DFT results

Within r²SCAN, Hf1 O4 Si1 in P-42<sub>1</sub>m (at 10 GPa) is found to have a volume of 9.6 Å³ per atom. Experimentally, Hf1 O4 Si1 (I41/amd) at ambient pressure has a volume of 10.73 Å³/atom (diffraction).
Within MACE-MPA-0 (machine-learned potential), Hf2 O10 Zr3 in I4/mmm is found to have a formation energy of -3.53 eV per atom.